PBEsol predicts that the (11-20) surface of ilmenite CdSnO3 in R-3 (8.2 Å film) has a CBM depth below vacuum of 5.6 eV.
PBEsol gives monoclinic SnGeTe2(11-20) surface in C2/m (t_film = 4.3 Å) an IP of 4.4 eV.
r2SCAN gives rhombohedral ScInO3 in R3c a total (electronic + ionic) dielectric constant of 16.
PBE predicts that the (110) surface of Hf2CN in P4/mmm (6.8 Å film) (remark: doubtful: it includes the strain energy of another functional's geometry) has a γ_surf of 1.6 J m-2.
PBE gives orthorhombic Cd2Zn2TeSe3 in Fmm2 a me* of 0.06 m0.
PBEsol gives Pt4AlGa7 in P-43m a bulk modulus B of 136 GPa.
r2SCAN predicts that orthorhombic HfGeO4(100) surface in Cmmm (t_film = 6.5 Å) has a mean nearest-neighbour distance of 1.878 Å, a separation of the film's two opposite outermost atomic planes of 6.245 Å and a minimum interatomic distance of 1.756 Å.
PBEsol gives the neutral carbon interstitial (C_i) in monoclinic Hf3ZrTi2N6 in P2/m (cell size N_atoms = 24) a max. displacement of host atoms of 1.296 Å.
PBE+D3(BJ) predicts that a lead dopant on a bismuth site (PbBi) in hexagonal BiTaSe4 in P-6m2 (-1.5% biaxial strain in the (0001) plane, 1/4 doping) has a D(E) averaged from about 0.4 eV below to about 0.4 eV above EF of 0.671 states/eV per atom.
PBEsol predicts that a neutral vacancy on the hafnium sublattice (VHf) in rhombohedral HfNb2TiSi4 in R3m (32-atom supercell, elemental reference states) has an E_form of 3.3 eV.
PBEsol gives triclinic MgSi(010) surface in P-1 (t_film = 11.5 Å) a vacuum work function of 3.3 eV.
rev-vdW-DF2 gives a freestanding sheet of monoclinic NbW2S6 in Cm (1L) a D(E) averaged from about 0.2 eV below to about 0.2 eV above EF of 0.360 states/eV per atom.
LDA gives a freestanding sheet of trigonal VSe2 in P-3m1 (thickness of 5 layers) a D(E) averaged from about 0.2 eV below to about 0.2 eV above EF of 0.806 states/eV per atom.
LDA predicts that a phosphorus dopant on a germanium site (PGe) (site 2 of 5) in tetragonal Ge9Si in I-4m2 (1/27 substitution) (remark: doubtful: it includes the strain energy of another functional's geometry) has a substitutional energy of 0.6 eV.
LDA gives the (11-20) surface of MgGeN2 in R3m (8.0 Å film) a calculated E_gap of 0.7 eV. As measured, MgGeN2 (Pna21) has a band gap of 4.28 eV (film, optical transmittance).
PBE+D3(BJ) predicts that Ga2SeS in Cm has a calculated E_gap of 1.2 eV.